Simulation summary

monoclinic GaAs$_{3}$O$_{9}$ (C2/c) / r2SCAN+U / mean atomic volume: 14 A^3/atom
monoclinic GeSeS(100) surface (P2$_{1}$/c) / r2SCAN+rVV10 / surface energy: 0.1 J m-2
tetragonal Ba$_{6}$Mg$_{19}$Al$_{4}$ (I4/mmm) / r²SCAN / ΔH$_{f}$: -0.1 eV/atom
CuTe2O4I (Pca21) / r2SCAN+rVV10 / shear modulus of elasticity: 12 GPa / elastic modulus: 31 GPa
trigonal LiPtSb$_{2}$(0001) surface (P$\bar{3}$m1), another cut / r²SCAN / surface energy: 0.5 J m-2
monoclinic Mg$_{2}$FeTi$_{3}$N$_{6}$ (P2/m) / r²SCAN / incompressibility: 222 GPa
orthorhombic HfTi$_{2}$O (Cmmm) / r²SCAN / total magnetic moment per atom: 0.0 μ_B/atom
Ag2Ta4O11 (R-3c) / HSE / calculated lowest direct bandgap: 4.22 eV / calculated E$_{g}$ (with SOC): 4.12 eV / density ρ: 9.00 g/cc / energy relative to competing phases: -18 meV/atom; vs measured: band gap 3.9 eV (powder)
monoclinic Sn$_{2}$B$_{2}$O$_{7}$ (C2/m) / r²SCAN / shear modulus of elasticity: 116 GPa / elastic modulus: 296 GPa
HgSn12Se24 (R-3) / r2SCAN+rVV10 / total magnetic moment per atom: 0.0 μ_B/atom
tetragonal Ag$_{2}$CdGeTe$_{4}$ (I$\bar{4}$) / r2SCAN+rVV10 / density ρ: 5.97 g/cc / energy relative to competing phases: 6 meV/atom / energy of cohesion: 2.89 eV/atom
rhombohedral InSiSe$_{3}$ (R$\bar{3}$) / HSE / calculated lowest direct bandgap: 2.10 eV / calculated E$_{g}$ (with SOC): 1.66 eV
hexagonal TlIn$_{2}$GaO$_{5}$ (P6$_{3}$/mmc) / r²SCAN / shear modulus of elasticity: 53 GPa / elastic modulus: 142 GPa
monoclinic MgV$_{3}$O$_{8}$ (P2$_{1}$/c) / r2SCAN+U / calculated band gap: 1.6 eV
CuCd2AlTe4 (I-42m) / DD-RSH-CAM with spin-orbit coupling / calculated excess of the smallest direct bandgap over the fundamental bandgap at the DD-RSH-CAM level: 0.00 eV
orthorhombic CsSc$_{4}$FeOsTe$_{2}$ (Pmm2) / r²SCAN / mean atomic volume: 27 A^3/atom